Computed values

At the rigid-ion Morse (force field) level, rutile SnO2 (P4_2/mnm, tetragonal) (ε_biax = +2% in the (100) plane) shows an energy relative to the unstrained cell of 9.349 meV/atom and a mean in-plane stress, positive in tension of 6.158 GPa.

According to DFT (r2SCAN), WFeIrRh (I-4m2, tetragonal) has a density of states within about 0.2 eV of the Fermi level of 0.533 states/eV per atom, a mean Fermi velocity of 5.213 10⁵ m/s, a spin polarisation near the Fermi level of -23.09 % and a largest spin moment on one atom of 2.934 μB.

According to DFT (r2SCAN), Zn3SeTe2 (P6_3mc, hexagonal) has a hole mass (harmonic mean over directions) of 0.277 m_e.

At the HSE06+D3(BJ) level, AsSCl (P63mc) shows a calculated band gap of 2.0 eV.

According to PET-OMat-S (machine-learned potential), GaAlAs2 (R3m, rhombohedral) has a lowest optical phonon at the zone centre (negative if imaginary) of 51.61 cm⁻¹.

According to DFT (PBEsol), IrN2 (P2_1/c, monoclinic) (ε_[010] = +2.4%, uniaxial) has an energy relative to the unstrained cell of 12.86 meV/atom and a uniaxial stress, positive in tension of 18.41 GPa.

At the r2SCAN+SOC level, Au2In2PdSb (R3m, rhombohedral) shows a density of states within about 0.2 eV of the Fermi level of 0.400 states/eV per atom.

According to DFT (r2SCAN), NaHS (P21/m) (on the lattice of NaHSe) has a lowest optical phonon at the zone centre (negative if imaginary) of 78.52 cm⁻¹.

At the SevenNet-l3i5 (machine-learned potential) level, Cu4Pt (C2/m, monoclinic) shows a volume of 13 Å³ per atom.

At the hybrid DFT (HSE06) level, EuSn2 (P-3m1, trigonal) (remark: doubtful: it relaxed to a cell whose proportions differ from the given one's by over 8%) shows a calculated band gap of 0.0 eV.

According to DFT (r2SCAN), TiGeO4 (I4_1/a, tetragonal) has a lowest optical phonon at the zone centre (negative if imaginary) of 137.8 cm⁻¹.

According to DFT (r2SCAN), CdMg2Te3 (Cc, monoclinic) has a volume of 34 Å³ per atom.

At the MS-B86bl level, Pd7Cd (Fm-3m, cubic) (ε_[110] = +2.4%, uniaxial) shows a volume of 15 Å³ per atom.

At the HSEsol level, Ga4NSb3 (Pmm2) shows a calculated band gap of 0.0 eV.

According to mTASK, PbCdTe2 (P3m1) has a hole mass (harmonic mean over directions) of 0.644 m_e.

According to hybrid DFT (HSE06), Sr2NH (P-3m1, trigonal) (in the Ba2NH lattice) (remark: without LO-TO splitting) has a highest zone-center phonon of 573 cm⁻¹.

According to BEEF-vdW, Zr5NbAu2 (P-4m2, tetragonal) has a formation energy of -0.3 eV per atom.

At the r2SCAN+rVV10 level, γ-TeO2 (P2_12_12_1, orthorhombic) (ε_[100] = -3.6%, uniaxial) shows an energy relative to the unstrained cell of 4.074 meV/atom and a uniaxial stress, positive in tension of -2.407 GPa.

At the PBEsol+DMFT level, NbHfC (P3m1) shows a largest lasting moment of a d shell in the paramagnet of 0.109 μB, a largest instantaneous moment of a d shell of 1.687 μB and a mass enhancement of the quasiparticles of 1.051.

In experiments on NiAl (Pm-3m), the formation enthalpy is -28.3 kcal/mol (CsCl type, 298 K). At the DFT (LDA) level, beta-NiAl shows a formation energy of -0.7 eV per atom.

Experimentally, YNbO4 (monoclinic fergusonite, C2/c) has a band gap of 4.55 eV (powder, UV-vis diffuse reflectance). At the RS-DDH level, YNbO4 (P2_1/c, monoclinic) shows a calculated band gap of 4.0 eV.

According to PET-OMat-S (machine-learned potential), VPtGa (P6_3/mmc, hexagonal) (remark: not the ground state) has a volume of 15 Å³ per atom.

According to HISS, HfV3CN3 (Amm2, orthorhombic) (remark: doubtful: the run may have ended in a false, metastable or unconverged electronic or spin state) has a density of states within about 0.2 eV of the Fermi level of 0.187 states/eV per atom.

At the DFT (PBEsol) level, Cs2TiF4Cl2 (C2/m, monoclinic) (remark: without LO-TO splitting) shows a highest zone-center phonon of 585 cm⁻¹.